Calculated properties

| formula | symmetry | observed | theory | remark | result |
|---|---|---|---|---|---|
| Cu₁₂Sb₄S₁₃ | I-43m | formation enthalpy = -929.8 kJ/mol (powder, 298 K, EMF with a Cu+ solid electrolyte) | DFT (PBEsol) | - | enthalpy of formation -0.25 eV atom⁻¹ |
| CsErZnTe₃ | Cmcm | a = 4.36, b = 16.706, c = 11.534 Å (153 K, diffraction, on the paper's own axes) | DFT (PBE) | - | a-axis lattice constant 4.413 Å; b 17.341 Å; lattice constant c 11.665 Å |
| Fe3Si | Fm-3m | saturation moment per atom = 1.2 μB (saturation magnetization) | AM05 | - | net magnetic moment μ 1.20 μB per atom |
| α-La₂S₃ | - | formation enthalpy = -1184.1 kJ/mol (rhomb, 298 K) | PBE+D3 | - | enthalpy of formation -2.30 eV atom⁻¹ |
| Pb₅Ge₃O₁₁ | P3 | volume = 16.95 Å³/atom (298 K, diffraction) | LAK | - | cell volume per atom 18.0 Å3/atom |
| Be | P6₃/mmc | - | HSE06+D3 | the same as without the splitting, since it has no polar mode | highest zone-center phonon frequency with LO-TO splitting 770 cm^-1 |
| α-Mn₂SiO₄ | - | ordered moment = 2.56 μB (tephroite, single crystal, for Mn, 20 K, M1 site, antiferromagnetic component, in applied magnetic field, polarized neutron diffraction) | optB86b-vdW | - | Mn spin magnetic moment m_s 4.12 μB |
| spodumene (LiAlSi₂O₆) | - | shear modulus = 72 GPa (spodumene, single crystal, 298 K, isotropic aggregate value), Poisson's ratio = 0.26 (spodumene, isotropic Voigt-Reuss-Hill average from single-crystal elastic constants); LiAlSi2O6 (keatite type, P41212): Young's modulus = 118 GPa (ceramic) | vdW-DF3-opt2 | - | aggregate shear modulus 79.5 GPa; isotropic modulus of elasticity E 200 GPa; aggregate Poisson's ratio 0.262; elastic stiffness c11 216 GPa; elastic stiffness c12 93.3 GPa; elastic stiffness c13 104 GPa |